DFT results

Tersoff (force field) run on Ge5Si9 (R3m), +0.75% uniaxial strain along [0001] finished: volume = 21 Å³ per atom
LDA run on tetragonal Ba2N2Zn (I4/mmm), (100) biaxial strain, ε∥ = -3%, ε⊥ = 0 finished: lowest optical phonon at the zone centre (negative if imaginary) = 50.37 cm⁻¹
MACE-MPA-0+D3(BJ) (machine-learned potential) run on hexagonal cadmium(II) sulfide (P63mc), at the lattice parameters of CdSe finished: elastic constant C44 = 14.51 GPa, Poisson's ratio (Hill average) = 0.255, longitudinal speed of sound in a polycrystal = 3.470 km/s, transverse speed of sound in a polycrystal = 1.990 km/s, elastic Debye temperature = 214.3 K [observed: unstrained CdS (hexagonal, P63mc): Poisson's ratio = 0.38 (polycrystal, 293 K); unstrained CdS (hexagonal, point group 6mm, P63mc): longitudinal speed of sound = 4500 m/s (single crystal, extensional mode); unstrained CdS (wurtzite, P63mc): C44 = 14.3 GPa (single crystal, isothermal, static bending and torsion), transverse speed of sound = 1.84 km/s, Debye temperature = 219 K (0 K)]
GGA-PBEsol run on W3Mo2 (C2/m), +1.6% biaxial strain in the (001) plane finished: volume = 16 Å³ per atom
optB86b-vdW run on Ge5Si (Imm2), -0.75% biaxial strain in the (001) plane finished: energy relative to the unstrained cell = 1.054 meV/atom, mean in-plane stress, positive in tension = -0.957 GPa
GGA-PBEsol run on tetragonal NiRu (P4/mmm), at the lattice parameters of RuIr finished: mean distance to the nearest neighbour = 2.683 Å, mean distance from the Ni site to its 12 nearest neighbours = 2.685 Å
PBEsol+D3(BJ) run on monoclinic AlGa6InN8 (Cm), +1.5% axial strain in the [100] direction finished: hole mass (harmonic mean over directions) = 0.509 m_e
GGA-PBE run on trigonal STe2V2 (P3m1) (remark: doubtful) finished: density of states within about 0.4 eV of the Fermi level = 0.697 states/eV per atom
GGA-PBEsol run on orthorhombic MgO4SnZn (Imma), (001) biaxial strain, ε∥ = +3%, ε⊥ = 0 finished: calculated smallest direct gap = 1.286 eV
HSE run on GaIn2Sb3Se6Te3, free-standing 2D crystal (remark: doubtful) finished: ionization potential = 4.9 eV
GGA-PBE run on orthorhombic Mn2Ni4PdPt (Pmmm) finished: density of states within about 0.2 eV of the Fermi level = 0.963 states/eV per atom, spin polarisation near the Fermi level = 10.13 %, largest spin moment on one atom = 3.309 μB
LDA run on trigonal BInNP (P3m1) finished: density of states within about 0.2 eV of the Fermi level = 0.357 states/eV per atom
GGA-PBE run on Y3NiB7 (Cmcm) finished: largest spin moment on one atom = 0.000 μB
GGA-PBE run on B20 manganese silicide (P213), -1.6% axial strain in the [111] direction finished: net magnetic moment = 0.4 μB per atom [observed: unstrained MnSi (P213): saturation moment per atom = 0.2 μB (magnetization measurement)]
GGA-PBE run on Hf2Zr3MoN6 (Cm) finished: formation energy = -1.5 eV per atom
GGA-PBEsol run on tetragonal Ba2O6PbTi (P4/mmm) finished: calculated band gap = 0.8 eV
PET-OMat-S (machine-learned potential) run on cubic anhydrous zinc sulfate (F-43m) (remark: without LO-TO splitting) finished: highest zone-center phonon frequency = 1112 cm⁻¹
GGA-PBE run on trigonal LuNi3Sb3Y2 (P3m1), +2% axial strain in the [11-20] direction finished: lattice constant a = 4.485 Å, lattice constant c = 10.90 Å, density = 7.724 g/cm³, mean distance to the nearest neighbour = 2.708 Å, shortest distance from Sb to its first shell of neighbours = 2.663 Å, longest distance from Sb to its first shell of neighbours = 2.783 Å
GGA-PBEsol run on rhombohedral yttrium monoaluminate (R-3c), (0001) biaxial strain, ε∥ = +1%, ε⊥ = 0 finished: lowest optical phonon at the zone centre (negative if imaginary) = 31.94 cm⁻¹, mean electronic relative permittivity = 4.282, long-wavelength refractive index (mean over directions) = 2.069, birefringence (extraordinary less ordinary index) = -0.052 [observed: unstrained YAlO3 (Pnma): size of the birefringence = 0.017 (single crystal, at 589 nm); unstrained YAlO3 (orthorhombic distorted perovskite (Pbnm), Pnma): electronic permittivity = 3.625 (single crystal, along b, 300 K, spectroscopic ellipsometry); unstrained YAlO3 (orthorhombic, Pnma): refractive index = 1.938 (single crystal, at 589 nm, birefringent)]
HSE run on Sb2Se3, sheet finished: ionization potential = 5.6 eV
SevenNet-0 (machine-learned potential) run on Sr2ZrPbO6 (Amm2) finished: formation energy = -2.4 eV per atom
MACE-MPA-0 (machine-learned potential) run on tetragonal Ga2InP3 (I-4m2), -3.6% axial strain in the [100] direction finished: energy relative to the unstrained cell = 10.04 meV/atom, uniaxial stress, positive in tension = -3.932 GPa
LDA run on cubic CoCu2 (Fm-3m) finished: density = 8.086 g/cm³, mean distance to the nearest neighbour = 2.315 Å, lattice constant a = 5.346 Å, mean distance from the Cu site to its 4 nearest neighbours = 2.315 Å
HSE03 run on tetragonal lanthanum copper oxyselenide (P4/nmm), (001) biaxial strain, ε∥ = +3%, ε⊥ = 0 finished: calculated smallest direct gap = 2.436 eV [observed: unstrained LaCuOSe (P4/nmm): band gap = 2.8 eV (powder, diffuse reflectance absorption edge)]